{"formula": "orthorhombic NdPtSn", "sg": "Pnma, No. 62", "xc": "DFT-r2SCAN", "remark": "4f moments left out", "magnetic moment per atom [μB per atom]": 0.0}
{"formula": "zinc-blende AlP", "xc": "DFT-r2SCAN", "magnetic moment per atom [μB per atom]": 0.0}
{"formula": "rhombohedral CaTi11B24", "sg": "R-3m, No. 166", "xc": "DFT-r2SCAN", "magnetic moment per atom [μB per atom]": 0.0}
{"formula": "calcite-type VBO3", "observed": "saturation moment per atom 0.362 μB (single crystal, static magnetisation)", "xc": "DFT-HSE06", "magnetic moment per atom [μB per atom]": 0.4}
{"formula": "cubic YTh3N", "sg": "Pm-3m, No. 221", "xc": "DFT-r2SCAN", "magnetic moment per atom [μB per atom]": 0.0}
{"formula": "triclinic Ag24ReP23S24", "sg": "P1, No. 1", "xc": "r²SCANh", "magnetic moment per atom [μB per atom]": 0.0}
{"formula": "triclinic CsLi7(P2O7)2", "sg": "P-1, No. 2", "xc": "DFT-r2SCAN", "magnetic moment per atom [μB per atom]": 0.0}
{"formula": "orthorhombic PrTeSe2", "sg": "Cmcm, No. 63", "xc": "r²SCAN+D4", "remark": "4f moments left out", "magnetic moment per atom [μB per atom]": 0.0}
{"formula": "rhombohedral Sr3Al2O6", "sg": "R3, No. 146", "xc": "DFT-r2SCAN", "magnetic moment per atom [μB per atom]": 0.0}
{"formula": "hexagonal Y3SiN2", "sg": "P63/mmc, No. 194", "xc": "DFT-r2SCAN", "magnetic moment per atom [μB per atom]": 0.0}
{"formula": "hexagonal LaCuSn", "sg": "P63/mmc, No. 194", "xc": "DFT (LDA)", "magnetic moment per atom [μB per atom]": 0.0}
{"formula": "hexagonal Tb6FeBi2", "sg": "P-62m, No. 189", "xc": "DFT-r2SCAN", "remark": "4f moments left out; the magnetic order is undecided", "magnetic moment per atom [μB per atom]": 0.0}
{"formula": "rock-salt CdS", "sg": "Fm-3m", "xc": "r²SCAN+rVV10", "magnetic moment per atom [μB per atom]": 0.0}
{"formula": "orthorhombic Sr2AlGe3", "sg": "Pnma, No. 62", "xc": "DFT-PBEsol", "magnetic moment per atom [μB per atom]": 0.0}
{"formula": "cubic Ru3Pt", "sg": "Pm-3m, No. 221", "xc": "DFT-r2SCAN", "magnetic moment per atom [μB per atom]": 0.0}
{"formula": "AuIrTe4", "sg": "P2/m", "xc": "r²SCAN+rVV10", "magnetic moment per atom [μB per atom]": 0.0}
{"formula": "tetragonal NbV4Ni4P4", "sg": "I4/m, No. 87", "xc": "DFT-r2SCAN", "remark": "the magnetic order is undecided", "magnetic moment per atom [μB per atom]": 0.0}
{"formula": "rhombohedral Dy2Ho2Ir3", "sg": "R-3m, No. 166", "xc": "DFT-r2SCAN", "remark": "4f moments left out", "magnetic moment per atom [μB per atom]": 0.0}
{"formula": "Sm-type Gd", "observed": "Gd (P63/mmc): saturation moment per atom 7.6 μB", "xc": "DFT-r2SCAN", "magnetic moment per atom [μB per atom]": 0.0}
{"formula": "hexagonal Lu3Pt5", "sg": "P-62m, No. 189", "xc": "DFT-r2SCAN", "magnetic moment per atom [μB per atom]": 0.0}
{"formula": "LiAlMo2O8", "sg": "P-1", "xc": "r²SCAN+rVV10", "magnetic moment per atom [μB per atom]": 0.0}
{"formula": "tetragonal Sr2AgScO4", "sg": "P4/mmm, No. 123", "xc": "DFT-r2SCAN", "magnetic moment per atom [μB per atom]": 0.0}
{"formula": "hexagonal NbV2C", "sg": "P63/mmc, No. 194", "xc": "DFT-r2SCAN", "magnetic moment per atom [μB per atom]": 0.0}
{"formula": "CaY2Te4", "sg": "C2/m", "xc": "r²SCAN+rVV10", "magnetic moment per atom [μB per atom]": 0.0}